Simulation summary

Y₄SbAsS₃ (P6̄m2) was studied in SevenNet-l3i5 (machine-learned potential), where its θ_D^el equals 227.4 K.
ordered Li₂ScTa₀.₅Nb₀.₅S₄ (C2/m) was studied in WC, where its density of electronic states g(E) within roughly 0.4 eV on either side of the Fermi level equals 0.360 states/eV per atom.
L10 PdPt was studied in WC, where its volume equals 15 Å3/atom.
A neutral missing O atom (VO) in KCaCO₃F (P6̄m2) (28-atom supercell) was studied in DFT (PBE), where its average nearest-neighbor outward relaxation at the defect site equals -0.242 Å and its maximum change in position of a host atom equals 0.242 Å.
the titanium cobalt silicide TiCoSi (P6̄2m) was studied in DFT-LDA, where its density of electronic states g(E) within roughly 0.4 eV on either side of the Fermi level equals 0.748 states/eV per atom.
Within DFT-LDA, the (001) facet of C54 TiGe₂ (film thickness 13.1 Å) is found to have a WF of 4.4 eV.
Within DFT-LDA, a neutral Al interstitial (Alᵢ) in indium gallium aluminum nitride In₄GaAlN₆ (P3m1) (36-atom supercell) is found to have a maximum change in position of a host atom of 0.527 Å.
The (110) surface of rutile TiO2 (P42/mnm) (6.6 Å film) was studied in Buckingham (force field), where its γ_surf equals 1.7 J/m2. In the lab, TiO2 (rutile, P42/mnm) shows a mean surface energy of 2.2 J/m² (surface enthalpy).
A neutral Ru antisite on the Al site (RuAl) in Ru-Cu-Al compound RuCuAl₄ (P4/mmm) (24-atom cell, μ_i = μ_i(pure element)) was studied in TPSS (remark: doubtful: it includes the strain energy of another functional's geometry), where its E_f equals 0.8 eV.
A nanosheet of beta-GaSe (P6₃/mmc) (2-layer) was studied in PBE0@PBE, where its theoretical lowest direct band-gap energy E_dir equals 2.999 eV. When bulk GaSe (P63/mmc) is measured, the smallest direct gap is 1.97 eV (powder, diffuse reflectance).
Within HSE06 hybrid DFT, a (110) film of CaTe (about 9 Å thick, with Mg for the outermost Ca) is found to have a theoretical energy band gap of 1.6 eV.
Within SevenNet-l3i5 (machine-learned potential), Tl2Ga2TeSe3 (Fmm2) is found to have a formation energy from the elements of -0.5 eV/atom.